formula  space group  system  theory  remark  result  experimental value
PtSn3Se8  #164  (0001) biaxial strain, ε = +0.8%  r2SCAN+rVV10  -  εzz (z normal to the (0001) plane) -0.991 %  -
SnPbO2  -  2D slab  DFT-PBEsol  -  calculated bandgap energy 2.43 eV  -
In3Sc5N8  #25  uniaxially strained by +1.6% along [010]  DFT-PBE  -  lattice constant a 3.247 Å; lattice parameter b 9.342 Å; cell length c 6.432 Å; crystal density 5.799 g cm⁻³; average nearest-neighbor distance ⟨dNN⟩ 2.259 Å; d_min(N–first shell) 2.211 Å  -
HgGeO3  R32  -2% biaxial strain in the (0001) plane  PBE+D3(BJ)  doubtful  electronic density of states near the Fermi level (within about 0.2 eV) 0.033 states/eV per atom  -
Hg2Cd4SSe5  #156  uniaxially strained by +0.5% along [0001]  PET-OMat-S (machine-learned potential)  -  V/N 29.6 Å³/atom  -
SnSeTe  #156  using the PtSeTe cell parameters  DFT (LDA)  -  electronic density of states near the Fermi level (within about 0.2 eV) 0.367 states/eV per atom; mean Fermi velocity ⟨vF⟩ 10.09 10⁵ m/s  -
Ta2O5  #65  (100) biaxial strain, ε = +1%  DFT-PBEsol  -  strain energy 4.053 meV atom⁻¹; avg. in-plane stress (+ = tension) 4.815 GPa  -
Ge2SbS2I3  #63  pressure: 1 GPa  rev-vdW-DF2  -  lattice constant a 4.112 Å; lattice parameter b 13.47 Å; cell length c 15.61 Å; crystal density 5.468 g cm⁻³; average nearest-neighbor distance ⟨dNN⟩ 2.744 Å; d_min(I–first shell) 3.003 Å  -
IrCu  #164  -  DFT-PBEsol  -  V/N 13.1 Å³/atom  -
AuNiMn2Sb2  #160  (0001) biaxial strain, ε = +1%  DFT-PBE  -  lattice constant a 4.397 Å; cell length c 21.46 Å; crystal density 8.443 g cm⁻³; average nearest-neighbor distance ⟨dNN⟩ 2.600 Å; d_min(Au–first shell) 2.731 Å; d_max from Au to its first coordination shell 2.831 Å  -
Mo2VZrSi4  #25  using the ZrTiMo2Si4 cell parameters  DFT-PBE  -  electronic density of states near the Fermi level (within about 0.2 eV) 0.603 states/eV per atom  -
NaAgF2  P4/mmm  -  GW (G0W0 from PBEsol)  -  calculated bandgap energy 2.42 eV  -
AlN  #225  -  DFT-PBEsol  -  B0 264 GPa  bulk modulus 295 GPa (powder, diamond anvil cell equation of state)
Ni2La2I  #187  -  BLYP  -  electronic density of states near the Fermi level (within about 0.2 eV) 0.901 states/eV per atom  -
Nb2O5  #65  using the Sb2O5 cell parameters  DFT-PBEsol  -  average nearest-neighbor distance ⟨dNN⟩ 1.938 Å; mean Nb-site bond distance (CN = 6) 1.992 Å  -
LiAu2CuSe2  P-6m2  on the lattice of LiAg2CuSe2  DFT (r2SCAN)  doubtful  electronic density of states near the Fermi level (within about 0.2 eV) 0.116 states/eV per atom  -